{"compound": "Zn2Pt2IrNiTa2", "space_group": "C222, no. 21", "method": "DFT (PBEsol)", "remark": "without LO-TO splitting", "highest phonon wavenumber at q = 0 (without LO–TO splitting) [cm⁻¹]": 226}
{"compound": "Zr2Y2GeSi", "space_group": "P4mm, no. 99", "method": "PET-OMat-S (machine-learned potential)", "G_VRH [GPa]": 36.92, "VRH Young's modulus [GPa]": 95.53, "single-crystal elastic constant C11 [GPa]": 103.0, "single-crystal elastic constant C12 [GPa]": 66.17, "single-crystal elastic constant C13 [GPa]": 56.08, "single-crystal elastic constant C33 [GPa]": 135.0}
{"compound": "K2ZnMgF6", "space_group": "Fm-3m, no. 225", "method": "vdW-DF3-opt1", "electron band mass [mₑ]": 0.52}
{"compound": "ZnAgLiSiSe4", "space_group": "I-4, no. 82", "method": "r2SCAN meta-GGA", "lowest Γ-point phonon frequency excluding acoustic modes (imaginary reported as negative) [cm⁻¹]": 49.09}
{"compound": "Ga2S3", "space_group": "Imm2", "system": "-0.5% biaxial strain in the (001) plane", "method": "HSE06 hybrid DFT", "computed min. direct gap [eV]": 2.781, "experiment": "unstrained Ga2S3 (monoclinic, Cc): band gap = 3.05 eV (single crystal, 300 K, thermoreflectance)"}
{"compound": "B2NP", "space_group": "Pmn21, no. 31", "method": "PET-OMAD-S (machine-learned potential)", "G_VRH [GPa]": 180.4, "VRH Young's modulus [GPa]": 425.3, "νH": 0.178, "estimated Vickers hardness (empirical correlation) [GPa]": 27.25, "longitudinal sound speed in the polycrystalline material [km s⁻¹]": 11.92, "transverse elastic wave velocity in the polycrystal [km s⁻¹]": 7.455}
{"compound": "CuInSTe", "space_group": "I212121", "method": "r2SCAN meta-GGA", "remark": "doubtful: the gap is so narrow that the bands may be inverted", "electron band mass [mₑ]": 0.05}
{"compound": "SbPS", "space_group": "P1, no. 1", "method": "rVV10", "V/N [Å^3/atom]": 26.9}
{"compound": "W2V5Ta", "space_group": "I4/mmm, no. 139", "method": "r2SCAN+SOC", "D(E) averaged from about 0.2 eV below to about 0.2 eV above EF [states/eV per atom]": 1.324}
{"compound": "AgSc5Se8", "space_group": "F-43m, no. 216", "method": "SCAN+rVV10", "harmonic mean of the directional hole effective masses [mₑ]": 0.662}
{"compound": "GaAg3Mg4", "space_group": "P4/mmm, no. 123", "method": "SevenNet-l3i5 (machine-learned potential)", "remark": "without LO-TO splitting", "highest phonon wavenumber at q = 0 (without LO–TO splitting) [cm⁻¹]": 211}
{"compound": "ScLu3C2Cl4", "space_group": "Pm, no. 6", "method": "rVV10", "remark": "doubtful: it relaxed to a cell whose proportions differ from the given one's by over 8%", "ΔHf [eV/atom]": -1.69}
{"compound": "BaZn2GeGa", "space_group": "I4mm, no. 107", "method": "HSE06 hybrid DFT", "compression modulus [GPa]": 54}
{"compound": "InNaS2", "space_group": "P-3m1, no. 164", "method": "HSE12", "computed min. direct gap [eV]": 3.425}
{"compound": "Na4FrBr5", "space_group": "Immm, no. 71", "method": "PBEsol0", "computed min. direct gap [eV]": 5.460}
{"compound": "Bi2Sc3Se", "space_group": "C2/m, no. 12", "method": "HSE06 hybrid DFT", "computed energy band gap [eV]": 0.00}
{"compound": "KLuS2", "space_group": "R-3m", "method": "PET-OMAD-S (machine-learned potential)", "ΔHf [eV/atom]": -1.75}
{"compound": "CaBa2O3", "space_group": "C2/c, no. 15", "method": "r2SCAN+D4", "remark": "without LO-TO splitting", "highest phonon wavenumber at q = 0 (without LO–TO splitting) [cm⁻¹]": 574}
{"compound": "InIr2Sc", "space_group": "Fm-3m, no. 225", "method": "r2SCAN meta-GGA", "remark": "without LO-TO splitting", "highest phonon wavenumber at q = 0 (without LO–TO splitting) [cm⁻¹]": 257}
{"compound": "Al4Y5La", "space_group": "P4/mmm, no. 123", "method": "DFT (PBEsol)", "mass density [g/cc]": 4.646, "mean nearest-neighbour distance [Å]": 3.128, "a-axis lattice constant [Å]": 3.547, "unit cell dimension c [Å]": 19.64, "mean first-shell distance at the Y site [Å]": 3.089}
{"compound": "La4CdNiO4", "space_group": "Cmmm", "method": "DFT-LDA", "V/N [Å^3/atom]": 20.3}
{"compound": "Sn3S2Se4", "space_group": "P3m1, no. 156", "method": "OFR2", "electron band mass [mₑ]": 0.37}
{"compound": "V7Ru", "space_group": "Im-3m", "method": "MACE-MPA-0 (machine-learned potential)", "longitudinal sound speed in the polycrystalline material [km s⁻¹]": 6.462, "transverse elastic wave velocity in the polycrystal [km s⁻¹]": 3.042, "ΘD (elastic) [K]": 428.1}
{"compound": "Cs2Rb2TeHI", "space_group": "Imm2", "method": "DFT (PBEsol)", "ΔHf [eV/atom]": -0.96}